crystal & symmetry & system & functional & cell volume per atom [Å^3/atom] & experimental value \\
\hline
RuCo2Pt2Si10 & I4mm, tetragonal & external pressure of 12 GPa & revTPSS & 13.4 & - \\
ordered Ba0.5Sr0.5FCl & Imma, orthorhombic & -0.75% strain applied along the [001] axis & DFT-r2SCAN & 21.6 & - \\
ZrNb5N6 & R32, rhombohedral & external pressure of 3 GPa & DFT-PBEsol & 10.5 & - \\
Li3BIn & Pm-3m, cubic & - & MACE-MPA-0 (machine-learned potential) & 16.3 & - \\
karrooite (MgTi2O5) & Cmcm, orthorhombic & - & CHGNet 0.3.0 (machine-learned potential) & 11.7 & volume 11.37 Å³/atom (diffraction) \\
ScZnAlC2 & P-4m2 & at 6 GPa & PET-OMat-S (machine-learned potential) & 12.9 & - \\
HfGeO4 & P-4m2 & - & DFT-PBEsol & 10.4 & HfGeO4 (I41/a): volume 10.34 Å³/atom (diffraction) \\
K2SnO2 & Immm, orthorhombic & - & AM05 & 20.7 & - \\
bismuthinite (Bi2S3) & Pnma & +2.4% biaxial strain in the (001) plane & PET-OMat-S+D3(BJ) (machine-learned potential) & 24.9 & unstrained Bi2S3 (Pnma): volume 25.36 Å³/atom (diffraction) \\
Ba2TiPbO6 & P4/mmm, tetragonal & - & DFT-r2SCAN & 14.2 & - \\
TaW4 & C2/m, monoclinic & -1.2% equibiaxial strain in (001) & PET-OMat-S (machine-learned potential) & 16.3 & - \\
Cd2HgTe3 & P3m1, trigonal & - & PET-MAD-S 1.6 (machine-learned potential) & 35.3 & - \\
ordered InP0.5As0.5 & R3m, rhombohedral & - & DFT-PBE & 28.0 & - \\
CoAg & R-3m, rhombohedral & - & EAM (force field) & 14.3 & - \\
Sr2ZrTiO6 & Fm-3m & - & DFT-PBE & 13.3 & - \\
KCoO2 & Cmme, orthorhombic & +2% equibiaxial strain in (110) & DFT-PBEsol & 14.3 & unstrained KCoO2 (P4/nmm): volume 14.36 Å³/atom (diffraction) \\